Simulation summary

crystal; symmetry; case; lab value; functional; result
V6OsGe; Pm-3; -; -; r2SCAN; volume 13.4 Å³ per atom
HfNCl; R-3m; -; -; r2SCAN+D4; volume 17.2 Å³ per atom
TiO₅Se; P2₁2₁2₁; -; -; r2SCAN+rVV10; "density 3.54 g/cm³; energy above competing phases 33 meV/atom; cohesive energy 4.90 eV/atom"
Sc₂CS; R3̄m; -; -; HSE06; calculated least direct gap 1.12 eV
BeC₂N₂; P4̄3m; -; -; r2SCAN; magnetic moment 0.00 μB per atom
MoTiP; P6̄2m; -; -; PBEsol, quasi-harmonic to first order; "mean linear thermal expansion from 300 to 1000 K by PBEsol 7.8 10⁻⁶/K; mean linear thermal expansion at 300 K by PBEsol 7.0 10⁻⁶/K; mean Grüneisen parameter at 300 K by PBEsol 1.78"
BiAuRb₂; Cmcm; -; -; HSE06; calculated band gap 1.49 eV
Rb2NaRhF6; Fm-3m; -; density 4.42 g/cm³ (elpasolite, powder); r2SCAN+rVV10; "density 4.60 g/cm³; energy above competing phases -78 meV/atom; cohesive energy 4.09 eV/atom"
ScCsTe₂; P6₃/mmc; gap: own, wavelength: 589, thickness: 500; -; r2SCAN+rVV10 with independent particles and r2SCAN+rVV10's gap; electronic permittivity by independent particles 7.72
yellow-phase SnRbI₃; -; -; volume 41.84 Å³/atom (diffraction); r2SCAN+rVV10; volume 41.2 Å³ per atom
Al₂NiMg; Cmcm; -; -; r2SCAN; "phonon-limited resistivity at 300 K along the best direction in r2SCAN 6.47 μΩ cm; ratio of the highest to the lowest resistivity by direction in r2SCAN 2.35; phonon-limited resistivity at 77 K by Ziman's formula in r2SCAN 0.88 μΩ cm; rise of the phonon-limited resistivity with temperature at 300 K in r2SCAN 0.392 % per K; Drude lifetime of the electrons at 300 K in r2SCAN 17.0 fs; plasma energy in r2SCAN 5.91 eV"
SnNbTa; Cmcm; element: Sn; -; PBEsol, harmonic; root-mean-square displacement of Sn along one axis at 298 K by PBEsol 0.067 Å
Hg₃Mg₃Ca₂Sb; P6₃/mcm; -; -; r2SCAN; magnetic moment 0.00 μB per atom
TcSc₂H₂; I4/mmm; -; -; PBE; formation energy -0.34 eV per atom
AuLuSi; P6̄m2; -; -; r2SCAN; magnetic moment 0.00 μB per atom
MgRh4Al3; Im-3m; -; -; r2SCAN; formation energy -1.06 eV per atom